| formula | space group | system | theory | result | expt. |
|---|---|---|---|---|---|
| CrMn$_{3}$S$_{6}$ | R$\bar{3}$, #148 | - | r2SCAN | cell length a 6.063 Å; unit-cell parameter c 16.61 Å | - |
| Hg$_{5}$SeTe$_{5}$Zn | P1, #1 | tellurium-site bismuth (site 4 of 5), 1 in every 15 substituted | r2SCAN | cell length a 4.523 Å; b-axis lattice constant 9.134 Å; unit-cell parameter c 10.24 Å; mean distance between the dopant and its 4 nearest neighbours 2.784 Å; ΔV/V (per-atom volumes) 0.234 % | - |
| double perovskite Ba$_{2}$CdO$_{6}$W | Fm$\bar{3}$m, #225 | - | r2SCAN | cell length a 8.382 Å | - |
| Au$_{3}$Mn | - | thin (100)-oriented layer, ca. 8 Å thick | PBEsol | cell length a 4.012 Å; b-axis lattice constant 8.103 Å; mean nearest-neighbour (NN) spacing 2.792 Å; thickness d from the bottommost to the topmost atom 6.006 Å | - |
| Hf2Mn3Fe | R-3m | Ni substituting for Mn, 1 in 12 | PBEsol | cell length a 4.816 Å; unit-cell parameter c 12.06 Å; mean distance between the dopant and its 6 nearest neighbours 2.460 Å; ΔV/V (per-atom volumes) -0.164 % | - |
| cadmium iodide | P$\bar{3}$m1, #164 | - | HSE06+D3 | cell length a 4.276 Å; unit-cell parameter c 35.27 Å; density ρ 5.446 g/cm3; mean nearest-neighbour (NN) spacing 3.001 Å; mean spacing of neighbouring layers 7.054 Å | CdI2 (α (C6), P-3m1): density 5.67 g/cm³ |
| SrSi2-type barium disilicide | - | silicon-site beryllium, 12.5% Be-doped | r2SCAN | cell length a 6.701 Å; mean distance between the dopant and its 3 nearest neighbours 2.352 Å; ΔV/V (per-atom volumes) -1.721 % | - |
| AgMgY$_{2}$ | Fm$\bar{3}$m, #225 | - | r2SCAN | cell length a 7.427 Å | - |
| CuRh$_{2}$Se$_{4}$ | I4$_{1}$/amd, #141 | rhodium-site platinum, 1 in every 8 substituted | r2SCAN | cell length a 7.303 Å; unit-cell parameter c 10.34 Å; mean distance between the dopant and its 6 nearest neighbours 2.513 Å; ΔV/V (per-atom volumes) 0.710 % | - |
| Hf$_{3}$Pd$_{3}$Zn$_{2}$ | P6$_{3}$/mcm, #193 | palladium-site indium, 1 in every 12 substituted | r2SCAN | cell length a 7.901 Å; unit-cell parameter c 5.186 Å; mean distance between the dopant and its 11 nearest neighbours 2.888 Å; ΔV/V (per-atom volumes) 1.218 % | - |
| PPt$_{6}$Y$_{2}$ | C2/m, #12 | phosphorus-site sulfur, 16.7% S-doped | r2SCAN | cell length a 9.674 Å; b-axis lattice constant 5.581 Å; unit-cell parameter c 6.034 Å; mean distance between the dopant and its 6 nearest neighbours 2.458 Å; ΔV/V (per-atom volumes) 0.249 % | - |
| orthorhombic O$_{3}$TiY | - | oxygen-site germanium (4-fold site), 1 in every 24 substituted | r2SCAN | cell length a 5.450 Å; b-axis lattice constant 8.256 Å; unit-cell parameter c 5.382 Å; mean distance between the dopant and its 4 nearest neighbours 2.561 Å; ΔV/V (per-atom volumes) 5.266 % | - |
| FeNaO$_{8}$Se$_{2}$ | C2/m, #12 | - | r2SCAN | cell length a 8.244 Å; b-axis lattice constant 5.466 Å; unit-cell parameter c 7.113 Å | a = 8.231, b = 5.425, c = 7.176 Å (single crystal, single-crystal X-ray diffraction, on the paper's own axes) |
| Co$_{3}$Ir | P$\bar{6}$m2, #187 | - | PBEsol | cell length a 2.578 Å; unit-cell parameter c 16.14 Å; density ρ 13.19 g/cm3; mean nearest-neighbour (NN) spacing 2.482 Å; shortest interatomic contact 2.428 Å | - |
| GaIn$_{7}$S$_{3}$Se$_{5}$ | P3m1, #156 | sulfur-site chlorine (site 3 of 3), 1 in every 12 substituted | r2SCAN+D3(BJ) | cell length a 3.936 Å; unit-cell parameter c 33.27 Å; mean distance between the dopant and its 3 nearest neighbours 2.729 Å; ΔV/V (per-atom volumes) 0.389 % | - |
| N$_{3}$Sc$_{2}$Zr | P$\bar{3}$m1, #164 | - | r2SCAN | cell length a 3.200 Å; unit-cell parameter c 7.844 Å; density ρ 5.327 g/cm3; mean nearest-neighbour (NN) spacing 2.256 Å; shortest interatomic contact 2.246 Å | - |
| Cu$_{2}$MgPd$_{9}$ | P4/mmm, #123 | - | r2SCAN | cell length a 3.868 Å; unit-cell parameter c 11.60 Å | - |
| IrNi$_{3}$Sn$_{4}$Sr$_{2}$ | P$\bar{4}$m2, #115 | - | r2SCAN | cell length a 4.453 Å; unit-cell parameter c 10.61 Å | - |
| ZrNbSn2S8 | Pm | Al substituting for Sn (site 2 of 2), 1 in 8 | r2SCAN+D3(BJ) | cell length a 6.393 Å; b-axis lattice constant 3.586 Å; unit-cell parameter c 11.74 Å; mean distance between the dopant and its 6 nearest neighbours 2.500 Å; ΔV/V (per-atom volumes) -0.988 % | - |
| Rh$_{5}$Ti$_{6}$V | C2/m, #12 | rhodium-site copper (next to 4 Rh, 8 Ti and 2 V), 1 in every 15 substituted | r2SCAN | cell length a 4.332 Å; b-axis lattice constant 12.97 Å; unit-cell parameter c 6.233 Å; mean distance between the dopant and its 14 nearest neighbours 2.829 Å; ΔV/V (per-atom volumes) -0.183 % | - |
| Hf$_{2}$S$_{5}$Se$_{3}$Zr$_{2}$ | P3m1, #156 | - | r2SCAN+D3(BJ) | cell length a 3.694 Å; unit-cell parameter c 23.95 Å | - |
| Ag$_{8}$Sn | I4/mmm, #139 | - | r2SCAN | cell length a 8.891 Å; unit-cell parameter c 4.088 Å; density ρ 10.09 g/cm3; mean nearest-neighbour (NN) spacing 2.892 Å; shortest interatomic contact 2.873 Å | - |
| NiPt$_{3}$Se$_{8}$ | R$\bar{3}$m, #166 | - | r2SCAN+D3(BJ) | cell length a 7.294 Å; unit-cell parameter c 16.98 Å | - |
| U3Pd3Sb4 | I-43d | Bi substituting for Sb, 1 in 16 | PBEsol | cell length a 9.601 Å; mean distance between the dopant and its 3 nearest neighbours 2.771 Å; ΔV/V (per-atom volumes) 0.432 % | - |